## Sc7InN8 [C2/m], +1% biaxial strain in the (010) plane, other dimensions held
DFT (PBEsol) results
conduction-band effective mass: 0.26 m0

## LaY₂GaO₆ [P3m1, no. 156]
DFT (PBE) results
conduction-band effective mass: 0.65 m0

## TaNbSe₂S₂I₄, freestanding sheet, ε_yy = +3%, other strain components zero, y in-plane and ⊥ shortest lattice vector
DFT (PBEsol) results
conduction-band effective mass: 1.05 m0

## Sr₂TiPbO₆ [I4/m, no. 87]
DFT (PBEsol) results
conduction-band effective mass: 0.40 m0

## InGaB₂N₄ [Pm, no. 6]
r2SCAN meta-GGA results
conduction-band effective mass: 0.28 m0

## GaBP₂ [P3m1, no. 156]
r²SCAN+D3(BJ) results
conduction-band effective mass: 0.31 m0

## 3R-molybdenum(IV) selenide, +1.5% biaxial strain in (0001), no Poisson relaxation
GFN1-xTB (tight binding) results
remark: doubtful: it relaxed to a cell whose proportions differ from the given one's by over 8%
conduction-band effective mass: 0.91 m0
lab value: MoSe2 (1H monolayer, P63/mmc): electron mass 0.8 m_e (monolayer, temperature dependence of Shubnikov-de Haas oscillation amplitude)

## 2H-plumbous iodide, under biaxial strain of -2.4% in the (0001) plane
PBEsol+D3(BJ) results
conduction-band effective mass: 0.26 m0

## hexagonal boron nitride, +1% strain applied along the [11̄00] axis
rev-vdW-DF2 results
conduction-band effective mass: 0.52 m0

## tungsten sulfide selenide (WSeS) [P3̄m1, no. 164], +2.4% [11̄00] uniaxial strain, lateral dimensions fixed
PBE+D3(BJ) results
conduction-band effective mass: 0.42 m0

## Mg₂SnSiO₆ [R3, no. 146]
DFT-LDA results
conduction-band effective mass: 0.38 m0

## anti-Ruddlesden-Popper Sr₄Sb₂O [I4/mmm, no. 139]
mBJ results
conduction-band effective mass: 0.29 m0

## tetragonal zirconium(IV) oxide
LDA+U results
conduction-band effective mass: 0.77 m0

## hafnium zirconate (HfZrO₄) [Pc, no. 7], under biaxial strain of -1% in the (001) plane
GLLB-SC results
conduction-band effective mass: 2.39 m0

## 10H-ZnS [P63mc], -1% uniaxial strain along [11-20]
DFT (PBEsol) results
conduction-band effective mass: 0.17 m0
lab value: unstrained ZnS (phase not stated): electron mass 0.28 m_e (300 K)

## H₁₂CuSnN₂O₆ [P1̄, no. 2]
MS2 results
remark: doubtful
conduction-band effective mass: 3.85 m0